DFT results

formula	space group	lab value	method	remark	result
Bi2Sr2S5	#164	-	DFT-HSE06	-	calculated Eg (direct) 1.98 eV; calculated band-gap energy (incl. SOC) 1.39 eV
CaIn2P2	P63/mmc	-	DFT-HSE06	-	calculated Eg (direct) 1.33 eV; calculated band-gap energy (incl. SOC) 1.15 eV
Sn5Se4	P21/c	-	DFT-HSE06	-	calculated Eg (direct) 0.76 eV; calculated band-gap energy (incl. SOC) 0.35 eV
WTbB4	#55	-	DFT-HSE06	4f levels left out	calculated Eg (direct) 0.52 eV; calculated band-gap energy (incl. SOC) 0.39 eV
TiV2O4	Cmmm	-	r2SCAN+U	-	calculated Eg (direct) 0.86 eV
Hg4SeS3	Pmn21	-	DFT-HSE06	-	calculated Eg (direct) 0.30 eV; calculated band-gap energy (incl. SOC) 0.28 eV
Hg2GeSe4	#82	band gap = 1.17 eV (powder, UV-vis diffuse reflectance), band gap = 1.17 eV (low-temperature tetragonal)	DFT-HSE06	-	calculated Eg (direct) 1.24 eV; calculated band-gap energy (incl. SOC) 1.11 eV
dolomite-type SrSnB2O6	-	-	DFT-HSE06	-	calculated Eg (direct) 6.37 eV